DFT results

| crystal | space group | system | functional | remark | result | experimental value |
|---|---|---|---|---|---|---|
| NiSi₃P₄ | I-42m, no. 121 | -4.5% biaxial strain in the (001) plane | DFT (LDA) | - | V/N 16.0 Å3/atom | unstrained NiSi3P4 (I-42m): volume 17.22 Å³/atom (diffraction) |
| Pt₂Si (diplatinum silicide) | I4/mmm, no. 139 | -1.5% biaxial strain in the (001) plane | DFT (PBEsol) | - | DOS within ~0.2 eV of EF 0.236 states/eV per atom; ⟨vF⟩ 11.15 10⁵ m/s; direction-averaged Drude plasma frequency 7.439 eV; bare in-plane plasma frequency ωp,ab 6.271 eV; intraband plasma frequency ωp (E ∥ c) 9.346 eV; mean ρ0 × λ over crystal directions 10.69 10⁻¹⁶ Ω m² | - |
| In (indium metal) | I4/mmm, no. 139 | - | DFT (r2SCAN) | - | DOS within ~0.2 eV of EF 0.425 states/eV per atom; ⟨vF⟩ 15.77 10⁵ m/s; direction-averaged Drude plasma frequency 10.85 eV; bare in-plane plasma frequency ωp,ab 11.09 eV; intraband plasma frequency ωp (E ∥ c) 10.36 eV; mean ρ0 × λ over crystal directions 7.110 10⁻¹⁶ Ω m² | plasma energy 10.9 eV (unrestricted Drude plus two-Lorentz fit) |
| fcc calcium metal | Fm-3m, no. 225 | at 0.5 GPa | DFT (PBE) | - | DOS within ~0.2 eV of EF 1.156 states/eV per atom; ⟨vF⟩ 3.819 10⁵ m/s; direction-averaged Drude plasma frequency 4.419 eV; mean ρ0 × λ over crystal directions 11.19 10⁻¹⁶ Ω m² | - |
| AuSc | R-3m, no. 166 | - | DFT (r2SCAN) | - | DOS within ~0.4 eV of EF 0.673 states/eV per atom | - |
| Mo | Im-3m | - | DFT (r2SCAN) | - | electrical resistivity at 300 K 5.4 μΩ·cm | resistivity 5.2 μΩ cm (bulk) |
| In4P3Sb | I-42m | - | DFT (PBEsol) | - | isotropic shear modulus μ (Hill approximation) 28.59 GPa; Hill-averaged Young's modulus 73.87 GPa; single-crystal elastic constant C11 84.50 GPa; single-crystal elastic constant C12 46.50 GPa; single-crystal elastic constant C13 46.68 GPa | - |
| Al₂CuRh | P3m1, no. 156 | - | PET-MAD-S 1.6 (machine-learned potential) | without LO-TO splitting | highest optical phonon frequency at Γ 379 1/cm | - |
| Ga₆La | Pm-3m, no. 221 | - | WC | doubtful: the average over energy may be far from the value at the Fermi level itself, and can even change the other way | DOS within ~0.2 eV of EF 0.830 states/eV per atom | - |
| hcp elemental lithium | - | +1.5% uniaxial strain along [0001] | DFT (PBEsol) | - | ρab (phonon-limited, 300 K) 9.645 μΩ·cm; phonon-limited resistivity along the c axis at room temperature 10.13 μΩ·cm; λe-ph 0.357; electron MFP at room temperature 10.61 nm | unstrained Li (Im-3m): resistivity 8.47 μΩ cm (273 K, printed as conductivity); unstrained Li (bcc, Im-3m): resistivity 8.55 μΩ cm (273 K); unstrained Li (phase not stated): electron–phonon coupling constant 0.45 (point-contact (transport-like) lambda, free-electron model, point-contact spectroscopy) |
| LiNbO2 | P63/mmc | +1.5% biaxial strain in the (0001) plane | PET-MAD-S 1.6 (machine-learned potential) | - | energy relative to the unstrained structure 5.932 meV atom⁻¹; average in-plane stress (tensile positive) 6.494 GPa | - |
| NiAl (nickel monoaluminide) | P-6m2, no. 187 | on the lattice of AgAl | DFT (r2SCAN) | - | DOS within ~0.2 eV of EF 0.605 states/eV per atom; ⟨vF⟩ 4.545 10⁵ m/s; maximum atom-resolved spin moment 0.000 Bohr magnetons | - |